Calculated properties

When As2O3 (R3m) is calculated with HSE06+D3, the calculated smallest valence-to-conduction band gap at the same k-point is 4.534 eV and the orientationally averaged effective hole mass (harmonic average) is 1.267 m_0. In experiments on As2O3 (monoclinic, P21/c), the band gap is 4.0 eV.

When C$_2$N$_2$Se (Cmce) (under an applied pressure of 6 GPa) is calculated with HISS, the calculated smallest valence-to-conduction band gap at the same k-point is 4.584 eV.

We ran DD-r2SCANH on C4H10Se (P1) (+1.5% biaxial strain in the (010) plane) and found that its calculated smallest valence-to-conduction band gap at the same k-point is 6.636 eV.

When Au$_3$AsSe$_3$ (R3c) is calculated with optB88-vdW, the calculated smallest valence-to-conduction band gap at the same k-point is 1.301 eV.

When CaTiIrAl (F-43m) is calculated with HSE06 hybrid DFT, the calculated smallest valence-to-conduction band gap at the same k-point is 1.821 eV, the polycrystalline shear modulus in the Voigt-Reuss-Hill approximation is 52.45 GPa, the aggregate Young's modulus Y (VRH) is 139.3 GPa, the C11 is 209.8 GPa, the C12 is 98.19 GPa and the C44 is 50.32 GPa.

We ran r2SCAN meta-GGA on Rb$_3$NbSeTe$_3$ (R3m) and found that its calculated smallest valence-to-conduction band gap at the same k-point is 1.485 eV.

When C$_6$H$_{22}$Br$_4$N$_2$Sn (P-1) (under an applied pressure of 2 GPa) is calculated with HSE06+D3(BJ), the calculated smallest valence-to-conduction band gap at the same k-point is 5.332 eV.

When KAg2PCl6 (R3) is calculated with HSE06 hybrid DFT, the calculated smallest valence-to-conduction band gap at the same k-point is 4.044 eV.

We ran HSE06 hybrid DFT on Zn$_4$AlGaO$_7$ (P6$_3$/mmc) ((0001) biaxial strain, ε = +3%) and found that its calculated smallest valence-to-conduction band gap at the same k-point is 3.012 eV.

When Zn$_2$Hf$_2$GeO$_8$ (C2/m) is calculated with DFT (PBEsol), the calculated smallest valence-to-conduction band gap at the same k-point is 2.670 eV.

We ran HSE06 hybrid DFT on CuGaC$_4$N$_4$ (P-43m) and found that its calculated smallest valence-to-conduction band gap at the same k-point is 4.733 eV.

When RbBiCl6 (R-3m) is calculated with HSEsol, the calculated smallest valence-to-conduction band gap at the same k-point is 1.876 eV.

When Na$_3$TeF (Pm-3m) ((001)-plane biaxial strain: +1.5%, cell clamped out of plane) is calculated with DSH, the calculated smallest valence-to-conduction band gap at the same k-point is 3.996 eV.

We ran HSE06+D3 on GaAlSe2 (P-6m2) and found that its calculated smallest valence-to-conduction band gap at the same k-point is 2.381 eV and its median photon energy of the optical transitions is 6.105 eV.

We ran HSE06 hybrid DFT on Sr$_2$CuGaO$_3$S (P4/nmm) and found that its calculated smallest valence-to-conduction band gap at the same k-point is 2.042 eV and its orientationally averaged effective hole mass (harmonic average) is 0.979 m_0. Experimentally, it has a band gap of 2.43 eV (powder, diffuse reflectance).

We ran BLYP on BaCa$_3$Zn$_2$N$_2$As$_2$ (Pm) and found that its calculated smallest valence-to-conduction band gap at the same k-point is 0.942 eV.

When tetragonal strontium zirconate is calculated with HSE06 hybrid DFT, the calculated smallest valence-to-conduction band gap at the same k-point is 5.303 eV.

When CTe$_{14}$ (R-3m) is calculated with rVV10, the calculated smallest valence-to-conduction band gap at the same k-point is 0.403 eV.

We ran B3LYP on Mg2BeCd3Se6 (P3m1) and found that its calculated smallest valence-to-conduction band gap at the same k-point is 2.326 eV.

When Ba4P2S (Fd-3m) is calculated with PBE0, the calculated smallest valence-to-conduction band gap at the same k-point is 2.458 eV.

When Ta2O5 (Pmmn) (-1% uniaxial strain along [100]) is calculated with WC, the calculated smallest valence-to-conduction band gap at the same k-point is 2.712 eV. Measurements on unstrained Ta2O5 (Amm2) find a band gap of 4.0 eV (powder, diffuse reflectance).

When NaAlAs (C2/m) is calculated with r2SCAN meta-GGA, the calculated smallest valence-to-conduction band gap at the same k-point is 1.431 eV.

When chalcopyrite silver aluminum selenide is calculated with HSE06 hybrid DFT, the calculated smallest valence-to-conduction band gap at the same k-point is 2.326 eV and the median photon energy of the optical transitions is 6.600 eV. In the lab, it shows a band gap of 2.55 eV.

We ran GW (G0W0 from r2SCAN) on SrYAuS$_3$ (Cmcm) and found that its calculated smallest valence-to-conduction band gap at the same k-point is 2.671 eV.